{"compound": "antimony sulfoiodide", "space_group": "No. 11", "system": "uniaxial [100] strain of -1%", "method": "rev-vdW-DF2", "cell volume per atom [Å3/atom]": 33, "measured": "unstrained SbSI (Pnma): volume 29.73 Å³/atom (diffraction)"}
{"compound": "Ag2CuSn", "space_group": "No. 6", "method": "PBE", "cell volume per atom [Å3/atom]": 18}
{"compound": "Al4MgO8Zn", "space_group": "No. 8", "system": "(001)-plane biaxial strain: -0.75%", "method": "rigid-ion Morse (force field)", "cell volume per atom [Å3/atom]": 10}
{"compound": "AlGaN2", "space_group": "No. 26", "system": "uniaxial [010] strain of -2%", "method": "PBE", "cell volume per atom [Å3/atom]": 11}
{"compound": "Al2B2O7Sr", "space_group": "No. 155", "method": "PW91", "cell volume per atom [Å3/atom]": 14, "measured": "volume 13.84 Å³/atom (diffraction)"}
{"compound": "layered alpha-lithium aluminate", "system": "(0001)-plane biaxial strain: -0.5%", "method": "WC", "cell volume per atom [Å3/atom]": 8, "measured": "unstrained LiAlO2 (P41212): volume 10.52 Å³/atom (diffraction)"}
{"compound": "Ba2O6SnTi", "space_group": "No. 99", "method": "SevenNet-l3i5+D3(BJ) (machine-learned potential)", "cell volume per atom [Å3/atom]": 14}
{"compound": "ZrHf3S4Se4", "space_group": "P3m1", "method": "rev-vdW-DF2", "cell volume per atom [Å3/atom]": 24}